According to PBEsol, BaAs2 (#15) has a Hill-averaged shear modulus G_H of 19.86 GPa, an aggregate Young's modulus Y (VRH) of 52.28 GPa, a Voigt-Reuss-Hill Poisson ratio ν_VRH of 0.316, a longitudinal wave velocity of the polycrystalline aggregate of 3.576 km s⁻¹, a polycrystalline shear wave velocity of 1.854 km s⁻¹ and an elastic Debye temperature θ_D of 204.7 K.

According to non-SCC DFTB (tight binding), orthorhombic tridymite (silicon dioxide) (#20) (-1% axial strain in the [001] direction) has a strain energy E_s of 0.165 meV atom⁻¹ and a uniaxial stress (tension positive) of -0.383 GPa.

According to PET-OMAD-S (machine-learned potential), rhombohedral Sb (R-3m) (+1.12% shear strain between [1-100] and [0001]) has a strain energy E_s of 0.374 meV atom⁻¹ and a stress in shear of 0.348 GPa.

According to r2SCAN+D3(BJ), SrVZnF6 (#149) has a calculated band-gap energy of 1.30 eV.

At the PET-MAD-S 1.6 (machine-learned potential) level, Ag5Pd (R32) (remark: without LO-TO splitting) shows a maximum zone-center phonon frequency (no LO-TO splitting) of 171 cm^-1.

According to r²SCAN, ordered Hg0.5Zn0.5SiBi2 (#82) has an atomic volume of 32.2 Å^3/atom.

According to PBEsol, Au2CuSn (#160) has a ⟨ρλ⟩ (orientational average) of 10.22 10⁻¹⁶ Ω m², a (ρλ)_ab of 9.867 10⁻¹⁶ Ω m², a c-axis resistivity–mean free path product of 11.01 10⁻¹⁶ Ω m², a Voigt-Reuss-Hill Poisson ratio ν_VRH of 0.447, a longitudinal wave velocity of the polycrystalline aggregate of 3.118 km s⁻¹ and a polycrystalline shear wave velocity of 0.967 km s⁻¹.

At the r²SCAN level, PdAuZn (#8) ((001) plane strained biaxially by -1.5%) shows a lattice parameter a of 8.438 Å, a unit cell dimension b of 3.891 Å, a c of 5.659 Å, a D_calc of 13.51 g cm⁻³, an average distance from each atom to its closest neighbor of 2.645 Å and a smallest first-neighbour distance of zinc of 2.599 Å.

According to SCAN0, LiVTe2 (#194) has a calculated band-gap energy of 1.46 eV.

According to AM05, Lu2TeH4 (#166) has an electron effective mass of 0.58 mₑ.

According to WC, Zr2AgAuZn2 (#187) (under 2.5 GPa pressure) has a calculated band-gap energy of 0.00 eV.

According to r²SCAN, Hf2N (dihafnium nitride) (#164) has an electronic density of states near the Fermi level (within about 0.2 eV) of 0.671 states/eV per atom, a Fermi velocity averaged over the Fermi surface of 3.484 10⁵ m/s, a direction-averaged Drude plasma frequency of 4.218 eV, a basal-plane Drude plasma energy ħω_p of 4.073 eV, an intraband plasma energy for polarisation parallel to the c axis of 4.496 eV and a ⟨ρλ⟩ (orientational average) of 11.67 10⁻¹⁶ Ω m².

At the r2SCAN+SOC level, WVRh6 (#187) shows an electronic density of states near the Fermi level (within about 0.2 eV) of 0.628 states/eV per atom.

At the r²SCAN level, Au2In2BiSb (#115) shows an atomic volume of 25.8 Å^3/atom.

According to LDA, ScSb (scandium antimonide) (#194) has an atomic volume of 29.3 Å^3/atom. Experimentally, ScSb (Fm-3m) has a volume of 24.87 Å³/atom (diffraction).

At the N12 level, Cu2ZnTiS4 (#121) (remark: without LO-TO splitting) shows a maximum zone-center phonon frequency (no LO-TO splitting) of 415 cm^-1.

At the r²SCAN level, NiTa (#129) shows an atomic volume of 14.3 Å^3/atom.

At the HSE06 level, MgTiNi4 (F-43m) shows an atomic volume of 12.3 Å^3/atom.

At the PBEsol+D3(BJ)-ATM level, KTaF6 (Fm-3m) shows an atomic volume of 23.0 Å^3/atom.

At the HSE06 level, Li2GaO2F (#164) shows a calculated direct gap E_g,dir of 6.506 eV.

According to r²SCAN, Cs2ZnO2 (#139) has a D_calc of 4.470 g cm⁻³, an average distance from each atom to its closest neighbor of 2.230 Å, a lattice parameter a of 4.414 Å, a c of 13.85 Å and an average distance from the Cs site to its 5 nearest neighbors of 3.115 Å.

According to PBEsol, VRuIrPt (#47) (keeping the VFeIrPt lattice) has a calculated band-gap energy of 0.00 eV.

At the r²SCAN level, Ge2SiC (#115) shows an electronic density of states near the Fermi level (within about 0.2 eV) of 0.042 states/eV per atom.

According to r²SCAN, Al4PAs3 (P-4m2) has an atomic volume of 22.2 Å^3/atom.

According to LDA, Al4CuIr (I422) (remark: doubtful: the cell and its end members may not have kept one structure) has a ΔE_mix vs. I4/mcm Al2Cu and I4/mcm Al2Ir of -19.56 meV atom⁻¹.

At the OFR2 level, ordered Mg0.5Zn0.5S (#122) shows an E_form of -1.20 eV per atom.

According to MACE-MPA-0 (machine-learned potential), Pb4CdS3Se2 (#107) ((110) plane strained biaxially by +2.25%) has an atomic volume of 28.3 Å^3/atom.

According to PBEsol, CaMgGe (#186) has a D_calc of 3.343 g cm⁻³, an average distance from each atom to its closest neighbor of 2.832 Å, a lattice parameter a of 4.617 Å, a c of 7.372 Å and an average distance from the Ge site to its 10 nearest neighbors of 3.083 Å.

According to PBEsol+D3, NaLi2BiBr6 (#148) ((0001) plane strained biaxially by +2.25%) has a strain energy E_s of 3.641 meV atom⁻¹ and a mean in-plane stress σ_∥ (positive = tensile) of 0.931 GPa.

According to MS0, RbSrMg4 (#216) has an E_form of 0.10 eV per atom.

At the LAK level, Ti2TaPd (#123) shows an E_form of -0.26 eV per atom.

According to SOGGA11, Rh2AgCu3 (P4/mmm) (on the lattice of Rh2AgZn3) has an electronic density of states near the Fermi level (within about 0.2 eV) of 1.137 states/eV per atom, a spin polarization near the Fermi level of -18.02 % and a maximum local spin moment of 0.586 Bohr magnetons.